Calculated properties

Formula; Space group; System; Theory; Remark; Result; lab value
2H-TaS2; -; -; PBE+D3(BJ); -; "density of electronic states g(E) within roughly 0.2 eV on either side of the Fermi level 0.740 states/eV per atom; intraband plasma frequency ωp (isotropic average) 3.175 eV; in-plane Drude plasma frequency 3.747 eV; directionally averaged resistivity–mean free path product 15.39 10⁻¹⁶ Ω m²; resistivity–mean free path product in the basal plane 11.05 10⁻¹⁶ Ω m²"; plasma energy 2.98 eV (single crystal, in the basal plane, in-plane reflectivity), plasma energy 2.98 eV (roughly, in the basal plane, from the integrated optical conductivity, on a single crystal)
cubic BaTiO3; #221; +0.5% strain applied along the [110] axis; vdW-DF-C09; -; calculated smallest direct gap 1.879 eV; unstrained BaTiO3 (Pm-3m): band gap 3.41 eV (thermal gap from high-temperature equilibrium conductivity (above 600 C), conductivity minimum vs PO2)
TaHg3; Pm-3m; -; DFT (PBEsol); doubtful: it includes the strain energy of another functional's geometry; enthalpy of formation 0.31 eV/atom; -
ordered Sn1.5Ge1.5N4; #6; (001) plane strained biaxially by -2.25%; DFT (PBEsol); -; "unit-cell edge length a 7.972 Å; b-axis length 3.181 Å; c-axis lattice parameter 8.401 Å; crystallographic density Dx 5.960 g/cm3; mean nearest-neighbour distance 1.903 Å; shortest center-to-vertex distance in the Sn coordination polyhedron 1.980 Å"; -